Computed values

Compound & Space group & Case & Theory & Remark & Static dielectric constant & expt. \\
\hline
CaCdO6Si2 & C2/c & - & DFT-r2SCAN & - & 9 & - \\
ordered Sn0.75Si0.25C & P-43m & ε_biax = +1.5% in the (001) plane & DFT-PBEsol & - & 13 & - \\
AlGaAs2 & P3m1 & on the lattice of AlGaP2 & RPBE & doubtful & 12 & - \\
ordered Mg0.5Zn0.5O & R-3m & -1% axial strain in the [0001] direction & DFT-PBEsol & - & 16 & - \\
perovskite potassium magnesium fluoride & - & - & DFT-PBEsol & - & 7 & static permittivity 5.39 (single crystal, infrared reflectivity at room temperature) \\
Cd3S5SeZn3 & P3m1 & - & DFT-PBEsol & doubtful & 10 & - \\
rocksalt magnesium selenide & - & - & DFT-PBE & - & 20 & - \\
ordered KCl0.8I0.2 & R-3m & - & DFT-PBEsol & - & 5 & - \\
hafnium silicate & Cmmm & - & DFT (LDA) & - & 21 & HfSiO4 (I41/amd): static permittivity 9.71 (powder, LCR meter at 1 MHz) \\
CaF6Sr2 & Immm & ε_biax = +2.4% in the (001) plane & DFT-PBEsol & - & 9 & - \\
w-aluminum nitride & - & P = 3 GPa & PW91 & - & 9 & AlN (2H, P63mc) at ambient pressure: static permittivity 8.5 \\
ordered Cd0.25Zn0.75S & P3m1 & ε_biax = +1.5% in the (10-10) plane & DFT-PBE & - & 10 & - \\
rocksalt magnesium sulfide & - & ε_biax = -2% in the (001) plane & DFT (LDA) & - & 13 & unstrained MgS (rock salt, Fm-3m): static permittivity 11 \\
Mg2O3Zn & I4/mmm & - & DFT-PBEsol & - & 14 & - \\
scandium tantalate & I41/a & - & DFT-PBE & - & 54 & - \\
ordered In0.25Al0.75N & P3m1 & ε_biax = -1.5% in the (0001) plane & DFT-PBEsol & doubtful & 10 & - \\